Within r²SCAN+D3(BJ), Al2InYO6 (space group Cm, no. 8) is found to have a mean electronic relative permittivity of 3.698 and a long-wavelength refractive index (mean over directions) of 1.923.
Within DFT-LDA, Bi2SSeTe (space group Pm, no. 6) is found to have a calculated smallest direct gap of 0.245 eV.
BiPd6Pb (space group Amm2, no. 38) was studied in MACE-MPA-0 (machine-learned potential), where its formation energy equals -0.27 eV per atom.
Within DFT-LDA, Cu4Cd2Ge2SeSTe6 (space group Cm) is found to have a calculated band gap of 0.00 eV.
Within r2SCAN meta-GGA, AlPdMg2 (space group P4/mmm, no. 123) (-3.6% axial strain along [100] at fixed cross-section) is found to have a mean distance to the nearest neighbour of 2.817 Å, a shortest distance from Pd to its first shell of neighbours of 2.817 Å and a longest distance from Pd to its first shell of neighbours of 2.879 Å.
Within PBE0, Sc4N2Se3 (space group C2/m, no. 12) is found to have a calculated band gap of 2.96 eV.
RhCdH6 (space group R-3, no. 148) was studied in r2SCAN meta-GGA, where its calculated band gap equals 0.00 eV.
Within vdW-DF, B11 AuTi (space group P4/nmm, no. 129) (uniaxial strain ε = -0.8% along [001]) is found to have a density of states within about 0.2 eV of the Fermi level of 0.550 states/eV per atom and a mean Fermi velocity of 3.889 10⁵ m/s.
Within HSE12s, Ga4Ir2Mn (space group R-3m, no. 166) is found to have a density of states within about 0.2 eV of the Fermi level of 0.246 states/eV per atom, a spin polarisation near the Fermi level of -23.95 % and a largest spin moment on one atom of 4.305 μB.
Within WC, Au2Lu (space group P6/mmm, no. 191) (uniaxial strain ε = +2.4% along [0001]) is found to have a density of states within about 0.2 eV of the Fermi level of 0.601 states/eV per atom, a mean Fermi velocity of 5.993 10⁵ m/s and a uniaxial stress, positive in tension of 2.583 GPa.
Within r2SCAN meta-GGA, La2CuO4 (space group Cmce) (remark: doubtful: it includes the strain energy of another functional's geometry) is found to have a formation energy of -2.89 eV per atom.
C5H7N11O6 (space group P-1, no. 2) (pressurized to 2 GPa) was studied in r²SCAN+D4 (remark: doubtful), where its electron effective mass equals 5.25 electron masses.
In experiments on NbYO4 (monoclinic fergusonite, C2/c), the band gap is 4.55 eV (powder, UV-vis diffuse reflectance). T-NbYO4 was studied in LC-ωPBE, where its calculated band gap equals 11.12 eV.
Ni4RhHf5 (space group P4/mmm, no. 123) was studied in r2SCAN meta-GGA, where its calculated band gap equals 0.00 eV.
Within PET-OMat-S (machine-learned potential), InFeZr2 (space group P4/mmm, no. 123) is found to have an elastic constant C44 of 13.07 GPa, a Poisson's ratio (Hill average) of 0.383, a longitudinal speed of sound in a polycrystal of 4.287 km/s, a transverse speed of sound in a polycrystal of 1.868 km/s and an elastic Debye temperature of 233.6 K.
C7H6P2 (space group P21, no. 4) was studied in HSE06+D3, where its mean distance from the P site to its first shell of neighbours equals 1.758 Å.